{"compound": "Zr₂S₂SeTe", "system": "atomically thin sheet", "method": "DFT (PBE)", "average DOS within approximately ±0.2 eV of the Fermi level [states/eV per atom]": 0.092}
{"compound": "L10 FeNi", "space_group": "P4/mmm", "method": "DFT (LDA)", "average DOS within approximately ±0.2 eV of the Fermi level [states/eV per atom]": 0.670, "average band velocity magnitude at E_F [10⁵ m/s]": 4.410, "DOS spin polarization near E_F [%]": -29.10, "max. atomic spin moment m_s [μ_B]": 2.500, "observed": "FeNi (alloy, Fm-3m): ordered moment = 2.6 μB (for Fe, neutron diffuse scattering)"}
{"compound": "Ca3Hg2", "space_group": "P4/mbm", "system": "-0.75% biaxial strain in the (110) plane", "method": "PBE+D3(BJ)", "remark": "doubtful", "average DOS within approximately ±0.2 eV of the Fermi level [states/eV per atom]": 0.798}
{"compound": "MoZrS₃Te", "space_group": "P3m1, #156", "method": "rev-vdW-DF2", "average DOS within approximately ±0.2 eV of the Fermi level [states/eV per atom]": 0.616}
{"compound": "intermetallic TaZn₂", "space_group": "Fd-3m, #227", "method": "revPBE", "average DOS within approximately ±0.2 eV of the Fermi level [states/eV per atom]": 0.431}
{"compound": "intermetallic NiAuSn₂", "space_group": "P-3m1, #164", "system": "on the lattice of PtAuSn2", "method": "PW91", "average DOS within approximately ±0.2 eV of the Fermi level [states/eV per atom]": 0.552, "average band velocity magnitude at E_F [10⁵ m/s]": 6.385}
{"compound": "omega-phase Ti", "system": "-0.8% biaxial strain in the (11-20) plane", "method": "DFT (LDA)", "average DOS within approximately ±0.2 eV of the Fermi level [states/eV per atom]": 0.971, "E_strain [meV per atom]": 1.466, "mean biaxial stress (tension positive) [GPa]": -1.872}
{"compound": "ZrVSi2", "space_group": "R-3m", "system": "on the lattice of ZrTaSi2", "method": "DFT (PBE)", "average DOS within approximately ±0.2 eV of the Fermi level [states/eV per atom]": 0.780, "average band velocity magnitude at E_F [10⁵ m/s]": 2.777, "Drude plasma energy ħω_p averaged over directions [eV]": 3.171, "in-plane Drude plasma frequency [eV]": 3.023, "unscreened plasma frequency along c [eV]": 3.448, "product of resistivity and electron mean free path, averaged over directions [10⁻¹⁶ Ω m²]": 15.50}
{"compound": "strontium nickel arsenide SrNi₂As₂", "space_group": "I4/mmm, #139", "system": "+3% biaxial strain in the (001) plane, other dimensions held", "method": "DFT (LDA)", "average DOS within approximately ±0.2 eV of the Fermi level [states/eV per atom]": 0.638}
{"compound": "zirconium tantalum niobium silicide Zr₂TaNbSi₄", "space_group": "P2/m, #10", "method": "LDA (VWN)", "average DOS within approximately ±0.2 eV of the Fermi level [states/eV per atom]": 0.602}
{"compound": "NbWIr6", "space_group": "P-6m2", "system": "-2% uniaxial strain along [0001]", "method": "optB86b-vdW", "average DOS within approximately ±0.2 eV of the Fermi level [states/eV per atom]": 0.427}
{"compound": "intermetallic PtAgCuAl", "space_group": "Pmmm, #47", "method": "DFT (r2SCAN)", "average DOS within approximately ±0.2 eV of the Fermi level [states/eV per atom]": 0.351, "average band velocity magnitude at E_F [10⁵ m/s]": 7.565}
{"compound": "platinum telluride Pt₃Te₂", "system": "atomically thin sheet", "method": "DFT (PBE)", "remark": "doubtful", "average DOS within approximately ±0.2 eV of the Fermi level [states/eV per atom]": 0.344}
{"compound": "Fe3Sn", "space_group": "P63/mmc", "system": "spins ferromagnetic", "method": "PW91", "average DOS within approximately ±0.2 eV of the Fermi level [states/eV per atom]": 0.647, "DOS spin polarization near E_F [%]": -4.36, "max. atomic spin moment m_s [μ_B]": 2.233, "observed": "Fe3Sn (P63/mmc): ordered moment = 2.27 μB (single crystal, for Fe, 2 K, SQUID saturation magnetisation per Fe)"}
{"compound": "Ge₆O", "space_group": "P-31m, #162", "system": "at 5 GPa", "method": "DFT (PBE)", "remark": "doubtful: the k-mesh, or the interpolation on it, may be too coarse", "average DOS within approximately ±0.2 eV of the Fermi level [states/eV per atom]": 0.469}
{"compound": "D019 SnTi₃", "system": "at 3 GPa", "method": "DFT (PBEsol)", "average DOS within approximately ±0.2 eV of the Fermi level [states/eV per atom]": 1.004, "melting point [K]": 1898, "observed": "SnTi3 (P63/mmc) at ambient pressure: melting point = 1666 °C"}